First-principles data

1. NaBa₄Sb₃O₁₂ [Im3̄m, cubic]: PBE+D3 electronic dielectric constant 4.38
2. pseudobrookite-type magnesium dititanate: rev-vdW-DF2 mean atomic volume 11.5 Å³ per atom [measured: volume 11.37 Å³/atom (diffraction)]
3. KTaO3 [Pm-3m]: r2SCAN+D3 formation energy per atom -2.97 eV per atom [measured: formation enthalpy -1408 kJ/mol (perovskite, powder, calorimetry)]
4. kesterite CZGS [I4̄, tetragonal]: revTPSS formation energy per atom -0.35 eV per atom
5. Pt₂B [P6₃/mmc, hexagonal]: RPBE mean atomic volume 13.2 Å³ per atom
6. Ba₃GeS₅ [Pnma, orthorhombic]: AM05 lattice parameter along the a axis 11.970 Å, b-axis length 9.524 Å, c 8.588 Å [measured: a = 12.053, b = 9.55, c = 8.598 Å (296 K, diffraction, on the paper's own axes)]
7. CASN [Cc, monoclinic], geometry: r2SCAN: LC-ωPBE computed Eg (direct) 10.10 eV [measured: CaAlSiN3 (orthorhombic, Cmc21): band gap 4.91 eV]
8. TaNi₃ [P2₁/m, monoclinic]: PBE0 formation energy per atom -0.31 eV per atom